DFT (PBEsol) run on Ag2SnSe2Te (Cmc21, no. 36) finished: bulk modulus = 49 GPa
PET-OMAD-S (machine-learned potential) run on silver indium hafnium sulfide (AgInHfS4) (Imma, no. 74), lead atom occupying an indium lattice site, 1 in every 4 substituted finished: substitution energy = 0.91 eV
EAM (force field) run on CuAl2-type Ta2Ni (I4/mcm) finished: volume = 15.4 Å³ per atom [observed: volume 15.69 Å³/atom (diffraction)]
hybrid DFT (HSE06) run on cesium gadolinium sulfide (CsGdS2) (P63/mmc, no. 194), neutral gadolinium vacancy, 32-atom simulation cell finished: calculated gap between filled and empty levels = 0.000 eV, largest spin moment on one atom = 6.874 μB
DFT (PBEsol) run on manganese iron silicide (MnFeSi) (P-62m, no. 189), (10-10) face, 5.5-Å-thick slab finished: density of states within about 0.2 eV of the Fermi level = 0.863 states/eV per atom, spin polarisation near the Fermi level = -32.31 %, largest spin moment on one atom = 3.189 μB
DFT (r2SCAN) run on (100)-oriented ordered Cd0.5Hg0.5S surface (Pna21, no. 33), 7.2-Å-thick slab finished: calculated band gap = 1.47 eV
hybrid DFT (HSE06) run on iron niobium oxide (FeNb2O6) (C2/m, no. 12), (010) face, 7.5-Å-thick slab finished: calculated band gap = 2.76 eV [observed: bulk FeNb2O6 (columbite, Pbcn): optical gap 2.08 eV (Fe2+ to Nb5+ charge-transfer transition)]
MS-B86bl run on (11-20)-oriented VTi3C3N surface (R3m, no. 160), 7.5-Å-thick slab (remark: doubtful: it includes the strain energy of another functional's geometry) finished: surface energy = 3.31 J/m²
DFT (r2SCAN) run on AgCuAl6 (Fm-3m), neutral Ag vacancy, 32-atom cell (remark: doubtful) finished: density of states within about 0.4 eV of the Fermi level = 0.363 states/eV per atom
hybrid DFT (HSE06) run on Sc3RuAg2 intermetallic (P4/mmm, no. 123) finished: calculated band gap = 0.00 eV
mBEEF run on La2GaTe (Cmcm), (001) surface, 4.4 Å film finished: work function = 2.59 eV
DFT (r2SCAN) run on scandium zinc germanide (ScZnGe) (P63/mmc, no. 194) finished: lattice constant a = 4.101 Å, lattice constant c = 14.58 Å
r2SCAN+SOC run on PtAu4 (I4/m), (101) surface, 10.3 Å film finished: density of states within about 0.2 eV of the Fermi level = 0.345 states/eV per atom
N12 run on rock-salt GaN (Fm-3m), Fe substituting for Ga, 1 in 27 (remark: doubtful) finished: net spin moment of the cell = 1 μB, largest spin moment on one atom = 0.896 μB
DFT (r2SCAN) run on FePd2Cu intermetallic (P4/mmm, no. 123), (110) face, 7.7-Å-thick slab finished: work function = 4.67 eV
HSE06+D3(BJ) run on TiMo3S5Se3 (P3m1, no. 156), tellurium atom occupying a selenium lattice site (site 3 of 3), 1 in every 9 substituted finished: density of states within about 0.4 eV of the Fermi level = 0.071 states/eV per atom